Computed values

| compound | space group | case | method | computed minimum direct band gap [eV] | experiment |
|---|---|---|---|---|---|
| trigonal Cd2HgTe3 | P3m1, #156 | - | B3LYP | 1.211 | - |
| beta-Si3N4 | - | P63 starting geometry | HSE06@PBE | 6.032 | Si3N4 (cubic spinel, Fd-3m): band gap = 4.8 eV (powder, soft X-ray absorption and emission spectroscopy) |